HSE06 gives NaCuC2 (No. 123) a theoretical minimum vertical band gap of 2.305 eV. GW (G0W0@r2SCAN) gives BeCdO2 (No. 122) a theoretical minimum vertical band gap of 3.181 eV. GW (G0W0@r2SCAN) predicts that Sn2Te5 (No. 12) has a theoretical minimum vertical band gap of 0.952 eV. r²SCAN predicts that Sn4SSeTe2 (R3m) (on the lattice of Pb4SSeTe2) has a theoretical minimum vertical band gap of 0.443 eV. DD-RSH-CAM gives AcCuOTe (P4/nmm) (-1% biaxial strain in the (001) plane) a theoretical minimum vertical band gap of 2.694 eV. Experiment gives MgTe (F-43m) a band gap of 3.6 eV. HSE06 gives B8 MgTe a theoretical minimum vertical band gap of 2.705 eV. rev-vdW-DF2 predicts that PtTeF2 (No. 11) has a theoretical minimum vertical band gap of 1.260 eV. Experimentally, Ba2ScTaO6 (Fm-3m) has a band gap of 4.66 eV (powder, diffuse reflectance). HSE06 gives double perovskite Ba2ScTaO6 (No. 225) a theoretical minimum vertical band gap of 4.698 eV. DSH predicts that ordered Cs0.2Rb0.2Li0.6Br (No. 8) has a theoretical minimum vertical band gap of 7.295 eV. r²SCAN gives Ba2AlTaO6 (No. 225) (external pressure of 2 GPa) a theoretical minimum vertical band gap of 4.155 eV. r²SCAN gives ordered NaSn0.5Ge0.5Cl3 (No. 146) (uniaxial strain ε = -0.5% along [1-100]) a theoretical minimum vertical band gap of 4.152 eV. When SiC (3C, F-43m) is measured, the smallest direct gap is 5.8 eV (X5v-X1c critical point transition, assigned with band calculation, reflectivity). PBEsol+D3 predicts that 8H-SiC has a theoretical minimum vertical band gap of 2.741 eV. HISS+SOC predicts that KLaIn2Br6 (R3) has a theoretical minimum vertical band gap of 4.405 eV. In the lab, ZnSnO3 (R-3) shows a band gap of 3.7 eV (powder, optical absorption). evGW@r2SCAN predicts that ilmenite-type ZnSnO3 (R-3) has a theoretical minimum vertical band gap of 4.181 eV. HSE06 gives NaLiBe2Bi2 (P-3m1) a theoretical minimum vertical band gap of 1.073 eV. LDA predicts that Ba4SbTe2Cl (I4/mmm) has a theoretical minimum vertical band gap of 0.291 eV.